First-principles data

Task: estimate the vdW-DF-cx result for beta-MoGe2.
Answer: volume 15.2 Å^3/atom
In experiments on MoGe2 (Pnma), the volume is 15.65 Å³/atom (diffraction).